compound, symmetry, case, functional, remark, result, measured
Co3BSn, Pm-3m, "neutral Sn vacancy, 35-atom cell", MS-PBEl, -, DOS near EF (about ±0.4 eV) 0.446 states/eV per atom; spin polarization near the Fermi level 0.44 %; M_tot per cell 17.55 μ_B; largest on-site spin moment 0.978 μ_B, -
cubic chromium(III) nitride, -, "Al_Cr center, x_Al = 6.25%", HLE17, not the ground state, DOS near EF (about ±0.4 eV) 0.244 states/eV per atom; spin polarization near the Fermi level 79.84 %; M_tot per cell 44.67 μ_B; largest on-site spin moment 3.053 μ_B, -
rhombohedral W₇Ni₆(10-11) surface, "R-3m, No. 166", 8.1 Å thick film, GGA-PBEsol, -, surface energy per unit area 3.3 J m⁻², -
cubic cadmium(II) selenide(110) surface, "F-43m, No. 216", 4.3 Å thick film, r²SCAN+rVV10, doubtful: it includes the strain energy of another functional's geometry, surface energy per unit area 0.4 J m⁻², -
rhombohedral KBiSe₂, "R3m, No. 160", "V_Bi⁰ center, supercell of 28 atoms", vdW-DF-cx, -, calculated largest spacing between adjacent energy levels near the Fermi level 1.493 eV; calculated E_gap (HOMO-LUMO) 0.000 eV, "undoped KBiSe2 (R-3m): band gap = 1.09 eV (powder, diffuse reflectance)"
monoclinic La₆SbBi₅(010) surface, "C2/m, No. 12", 13.9 Å thick film, GGA-PBEsol, -, electron work function 3.5 eV, -
orthorhombic Mg₃Pd₃Ga₂(001) surface, "Cmcm, No. 63", 19.6 Å thick film, HSE06 hybrid DFT, doubtful: it includes the strain energy of another functional's geometry, surface energy per unit area 1.0 J m⁻², -
delta-AuSn, "P6₃/mmc, No. 194", "Pb_Au center, 1 of 16 replaced", MACE-MPA-0 (machine-learned potential), -, energy of substitution 1.1 eV, -
CaBi2HfO6, R3, -, HSEsol, -, calculated largest spacing between adjacent energy levels near the Fermi level 4.189 eV; calculated E_gap (HOMO-LUMO) 4.189 eV, -
HfAgCuIn, -, "(110) film, about 14 Å thick, with Au for the outermost Ag", HSE06 hybrid DFT, -, calculated bandgap energy 0.0 eV, -
trigonal NaAgCdSe₂(11-20) surface, "P3m1, No. 156", 6.5 Å thick film, rMS-RPBEl, -, conduction band minimum below the vacuum level 3.2 eV, -
orthorhombic TiRuSi(010) surface, "Pnma, No. 62", 7.9 Å thick film, HSE06 hybrid DFT, doubtful: it includes the strain energy of another functional's geometry, surface energy per unit area 2.9 J m⁻², -
CrPd3Au2, P2/m, "V substituting for Cr, 1 in 4", HSE06 hybrid DFT, -, DOS near EF (about ±0.4 eV) 0.349 states/eV per atom; spin polarization near the Fermi level -4.47 %; M_tot per cell 1.483 μ_B; largest on-site spin moment 3.730 μ_B, -
B2 TiCo, -, "Pt_Ti center, 1 of 16 replaced", DFT-LDA, -, DOS near EF (about ±0.4 eV) 1.194 states/eV per atom; spin polarization near the Fermi level 3.77 %; M_tot per cell 3.15 μ_B; largest on-site spin moment 0.351 μ_B, -
Sc2Pd5Al, Pbam, -, TM, -, DOS near EF (about ±0.4 eV) 0.532 states/eV per atom, -
hexagonal CaRh₆As₄, "P-6m2, No. 187", -, r2SCAN meta-GGA, -, DOS near EF (about ±0.4 eV) 0.451 states/eV per atom, -